- Cd2AuZn3 (R-3m), -1% biaxial strain in the (0001) plane: SevenNet-l3i5 (machine-learned potential) E_strain 0.496 meV/atom, avg. in-plane stress (+ = tension) -0.436 GPa
- Ga2Al2Te5Se (P1): DFT-PBEsol directional harmonic mean hole mass ⟨1/m_h*⟩⁻¹ 0.281 m_e
- Co2PdGeSi2 (P4/mmm), at 12 GPa: DFT-r2SCAN reflectance at 589 nm 52.46 %, refractive index at a wavelength of 589 nm 2.523, optical extinction coefficient at a wavelength of 589 nm 2.970, refractive index at a wavelength of 193 nm 2.817, optical extinction coefficient at a wavelength of 193 nm 2.286
- SrAg6F8 (R-3): DFT-PBEsol (remark: doubtful: it relaxed to a cell whose proportions differ from the given one's by over 8%) computed band-gap energy 0.7 eV
- La2YNi9 (R-3m): OFR2 (remark: doubtful: it includes the strain energy of another functional's geometry) enthalpy of formation -0.3 eV atom⁻¹
- C9H5N (P-1), at 1 GPa: non-SCC DFTB+LJ (tight binding) computed band-gap energy 3.9 eV
- MnS2 (P63mc), -3.6% biaxial strain in the (0001) plane, other dimensions held: optPBE-vdW (remark: doubtful) E_strain 18.45 meV/atom
- RbNbO3 (R3m): DFT-PBEsol atomic volume 13 A^3/atom [measured: RbNbO3 (P-1): volume = 17.24 Å³/atom (diffraction)]
- ScAu6Zn (C2/m), P4/mmm order: AM05 computed band-gap energy 0.0 eV
- C16H20S2 (P-1), at 4 GPa: vdW-DF3-opt2 atomic volume 8 A^3/atom
- Sn2GeS3 (C2/c): AM05 computed band-gap energy 0.0 eV
- B2 CoFe (Pm-3m), -0.8% uniaxial strain along [001]: PBEsol+SOC magnetization M 2.2 μB per atom [measured: unstrained CoFe (Pm-3m): saturation moment per atom = 2.4 μB (nearly complete atomic order)]
- HfZr2VN4 (C2): DFT-PBEsol magnetization M 0.1 μB per atom
- Ca2Fe2Pb2C (C2/m): PET-OMat-S (machine-learned potential) (remark: without LO-TO splitting) highest-frequency Γ mode without LO–TO splitting 790 cm-1
- ordered Ta0.25Nb0.75Ni2 (P3m1), +1% biaxial strain in the (10-10) plane: DFT-PBEsol computed band-gap energy 0.0 eV
- L12 VPt3, +3% biaxial strain in the (001) plane: r2SCAN-L average DOS within approximately ±0.2 eV of the Fermi level 1.112 states/eV per atom, electron spin polarization in an energy window around E_F 65.80 %, largest local magnetic moment (spin contribution) 1.596 μ_B, E_strain 22.15 meV/atom, avg. in-plane stress (+ = tension) 7.722 GPa [measured: unstrained VPt3 (phase not stated): ordered moment = 1 μB (for V, 1.7 K, atomically ordered)]